Calculated properties

## Fe2Pd (Fd-3m)
PBEsol+SOC results
calculated band gap: 0.00 eV

## ScSbGa2O6 (Pcc2)
LDA results
remark: doubtful: it includes the strain energy of another functional's geometry
energy of mixing from ScGaO3 and SbGaO3 in the Pcca structure: 15.27 meV/atom

## MnWV4 (F-43m)
MACE-MPA-0 (machine-learned potential) results
longitudinal speed of sound in a polycrystal: 5.319 km/s
transverse speed of sound in a polycrystal: 2.823 km/s
elastic Debye temperature: 388.8 K

## ScYPt2 (P4/mmm)
HSEsol+SOC results
volume: 18.9 Å³/atom

## ZrGeO4 (Cmmm)
SevenNet-l3i5 (machine-learned potential) results
volume: 11.5 Å³/atom
measured: ZrGeO4 (I41/a): volume = 10.41 Å³/atom (diffraction)

## ilmenite-type NaMnCl3, +1.5% (11-20) biaxial strain
r²SCAN results
volume: 23.6 Å³/atom
measured: unstrained NaMnCl3 (R-3): volume = 23.36 Å³/atom (diffraction)

## LiCu2PSe4 (I-42m)
HSE06 results
remark: doubtful
electron effective mass: 0.90 m_e

## RaP2O6 (P-31m)
PET-MAD-S 1.6 (machine-learned potential) results
volume: 12.3 Å³/atom

## LaY3O4Br2I2 (I4mm)
r2SCAN+D3(BJ)-ATM results
hole mass (harmonic mean over directions): 0.831 m_e
energy of mixing from Y2O2BrI and La2O2BrI in the P4mm structure: 5.723 meV/atom

## RhPtNi2Cu4 (Fmm2)
PBEsol results
density of states within about 0.4 eV of the Fermi level: 1.099 states/eV per atom
spin polarisation near the Fermi level: -18.42 %
shear modulus (Hill average): 74.20 GPa
Young's modulus (Hill average): 198.7 GPa
highest zone-centre vibration of the computed cell: 268.5 cm⁻¹
largest spin moment on one atom: 0.429 μB

## wolframite-type MgWO4 (P2/c)
PBEsol results
shear modulus (Hill average): 66.36 GPa
Young's modulus (Hill average): 172.7 GPa
Poisson's ratio (Hill average): 0.301
longitudinal speed of sound in a polycrystal: 5.824 km/s
transverse speed of sound in a polycrystal: 3.107 km/s

## ordered GaP0.8Sb0.2 (I-4m2), lattice parameters set to In5P4Sb values
AM05 results
calculated band gap: 0.00 eV